Computed values

formula; space group; system; expt.; method; remark; result
tetragonal strontium tin oxide (SrSnO₃); P4/mbm, no. 127; under biaxial strain of +1.6% in the (001) plane; -; rigid-ion Morse (force field); -; "E_strain 5.597 meV per atom; half-trace of the in-plane stress tensor (compression negative) 4.081 GPa"
wurtzite boron monophosphide; P6₃mc, no. 186; under biaxial strain of +1% in the (0001) plane; -; GGA-PBE; -; "E_strain 3.222 meV per atom; half-trace of the in-plane stress tensor (compression negative) 4.369 GPa"
rhombohedral Hf₂CSi; R3̄m, no. 166; under biaxial strain of +1% in the (0001) plane; -; GGA-PBE; -; lattice strain perpendicular to the (0001) planes -0.943 %
trigonal Ga₄TeSe₃; P3m1, no. 156; -; -; HSE06@PBE; -; calculated E_gap 1.09 eV
rhombohedral scandium sesquioxide (Sc₂O₃); R3̄c, no. 167; -; Sc2O3 (Ia-3): volume = 11.96 Å³/atom (diffraction); PET-MAD-S 1.6 (machine-learned potential); -; mean atomic volume 11.7 Å3/atom
chalcopyrite zinc tin antimonide; -; -; -; PET-OMat-S (machine-learned potential); -; mean atomic volume 32.8 Å3/atom
VNb2WC4; Pmm2; on the lattice of TaNb2WC4; -; SCAN; -; calculated E_gap 0.00 eV
tetragonal indium orthoniobate (InNbO₄); P4̄m2, no. 115; -; -; MACE-MPA-0 (machine-learned potential); -; enthalpy of formation -2.20 eV atom⁻¹
tetragonal germanium(IV) oxide (GeO₂); I4̄m2, no. 119; -; GeO2 (P42/mnm): volume = 9.21 Å³/atom (diffraction); LDA; -; mean atomic volume 16.2 Å3/atom
CdHgS2; P3m1; +0.75% biaxial strain in the (0001) plane; -; PBE0@PBE; -; calculated E_gap 1.85 eV
hexagonal Na₂NCl; P6̄m2, no. 187; -; -; r2SCAN+D4; doubtful: it includes the strain energy of another functional's geometry; enthalpy of formation -1.04 eV atom⁻¹
trigonal Ge₅Sn₇; P3m1, no. 156; -; -; MACE-MPA-0 (machine-learned potential); -; "modulus of rigidity (Hill average) 14.93 GPa; isotropic Young's modulus in the Voigt–Reuss–Hill (VRH) scheme 40.27 GPa; C11 65.04 GPa; C12 34.53 GPa; C13 29.62 GPa; C33 82.24 GPa"
cubic Fe₇Co; Im3̄m, no. 229; under biaxial strain of +1.2% in the (001) plane; -; PET-OMat-S (machine-learned potential); -; "E_strain 2.577 meV per atom; half-trace of the in-plane stress tensor (compression negative) 2.944 GPa"
cubic Ru₂FeBi; Fm3̄m, no. 225; -; -; GGA-PBE; -; "spin polarisation in the vicinity of the Fermi level -55.06 %; modulus of rigidity (Hill average) 58.92 GPa; isotropic Young's modulus in the Voigt–Reuss–Hill (VRH) scheme 158.4 GPa; C11 239.7 GPa; C12 134.6 GPa; C44 63.62 GPa"
LaBiFe2O6; R32; spins ferromagnetic; -; LAK; -; "electronic DOS in a window of about ±0.2 eV centered on the Fermi energy 0.219 states/eV per atom; spin polarisation in the vicinity of the Fermi level -14.51 %; maximum atom-resolved spin moment 4.100 μB"
hexagonal Ca₃Ag₃As₂P; P6̄, no. 174; -; -; PET-OMat-S+D3(BJ) (machine-learned potential); -; E − E(P6̄2m ordering) -3.617 meV per atom
trigonal Ga₄TeSeS₂; P3m1, no. 156; -; -; PBE+D3(BJ); -; "C13 12.31 GPa; C33 36.27 GPa; C44 12.16 GPa"
trigonal AlGa₃Sb₄; P3m1, no. 156; -; -; r2SCAN0; -; calculated E_gap 1.50 eV
body-centered cubic zirconium; -; -; -; r²SCAN; -; "electronic DOS in a window of about ±0.2 eV centered on the Fermi energy 1.792 states/eV per atom; average v_F 4.166 10⁵ m/s; C11 77.67 GPa; C12 94.18 GPa; C44 35.12 GPa"
orthorhombic Ba₂SrTi₃O₉; Amm2, no. 38; -; -; GGA-PBE; -; calculated E_gap 2.01 eV
orthorhombic CSn₂; Imma, no. 74; -; -; PET-OMAD-S (machine-learned potential); -; enthalpy of formation 0.59 eV atom⁻¹
tetragonal Al₃As₂Sb; I4̄m2, no. 119; under biaxial strain of +1% in the (001) plane; -; GGA-PBE; -; mean atomic volume 25.9 Å3/atom
trigonal ReNb₃S₄Se₄; P3m1, no. 156; -; -; LDA; -; electronic DOS in a window of about ±0.4 eV centered on the Fermi energy 0.685 states/eV per atom
cubic perovskite lead metastannate; -; -; PbSnO3 (Fd-3m): volume = 15.39 Å³/atom (diffraction); LDA; -; mean atomic volume 13.2 Å3/atom
Cu2SeTe; P-6m2; +1.6% uniaxial strain along [0001]; -; GGA-PBEsol; -; "electronic DOS in a window of about ±0.2 eV centered on the Fermi energy 0.546 states/eV per atom; average v_F 6.742 10⁵ m/s; E_strain 0.964 meV per atom; applied uniaxial stress (σ > 0 for tension) 0.945 GPa"
rhombohedral Ti₂VTa₂C₅; R3̄m, no. 166; under biaxial strain of +1.5% in the (0001) plane; -; GGA-PBEsol; -; "E_strain 8.656 meV per atom; half-trace of the in-plane stress tensor (compression negative) 8.922 GPa"
monoclinic CdHg₅S₆; Pm, no. 6; under biaxial strain of -0.75% in the (001) plane; -; PET-OMat-S (machine-learned potential); -; "E_strain 0.802 meV per atom; half-trace of the in-plane stress tensor (compression negative) -0.667 GPa"
monoclinic KNaGa₂O₄; C2/m, no. 12; -; -; GGA-PBEsol; -; "a 11.52 Å; b 3.028 Å; lattice parameter c 5.264 Å; density 4.854 g/cc; avg. NN distance r_NN 2.129 Å"
Ba4GaTaO8; C2/m; +1.2% uniaxial strain along [100]; -; GGA-PBE; -; "E_strain 0.766 meV per atom; applied uniaxial stress (σ > 0 for tension) 1.342 GPa"
rhombohedral TaVS₂; R3̄m, no. 166; -; -; GGA-PBEsol; -; mean atomic volume 14.3 Å3/atom
orthorhombic PtNiGe₂; Pmn2₁, no. 31; -2% uniaxial deformation along [010]; -; GGA-PBEsol; -; "longest Pt bond length in the first coordination shell 2.913 Å; mean lateral strain ε_lat 0.856 %"
rhombohedral TiTaC₂; R3̄m, no. 166; (0001) biaxial strain, ε_∥ = +1%, ε_⊥ = 0; -; SevenNet-0 (machine-learned potential); -; "E_strain 3.968 meV per atom; half-trace of the in-plane stress tensor (compression negative) 5.791 GPa"